{"compound": "cubic sodium hydride", "space_group": "Fm-3m, cubic", "system": "at 3 GPa", "method": "r2SCAN", "volume [Å³/atom]": 12.5, "measured": "NaH (Fm-3m) at ambient pressure: volume 14.53 Å³/atom (diffraction)"}
{"compound": "Na2HgO2", "space_group": "I4/mmm", "system": "-4.5% biaxial strain in the (001) plane, other dimensions held", "method": "PBE+D3(BJ)", "remark": "doubtful", "hole mass (harmonic mean over directions) [m_e]": 1.788}
{"compound": "rock-salt BaS", "space_group": "Fm-3m", "method": "PBEsol", "shear modulus (Hill average) [GPa]": 26.51, "Young's modulus (Hill average) [GPa]": 66.83, "elastic constant C11 [GPa]": 105.9, "elastic constant C12 [GPa]": 16.89, "elastic constant C44 [GPa]": 18.48}
{"compound": "orthorhombic VNbCN", "space_group": "Pmm2, orthorhombic", "method": "PBEsol", "bulk modulus [GPa]": 314}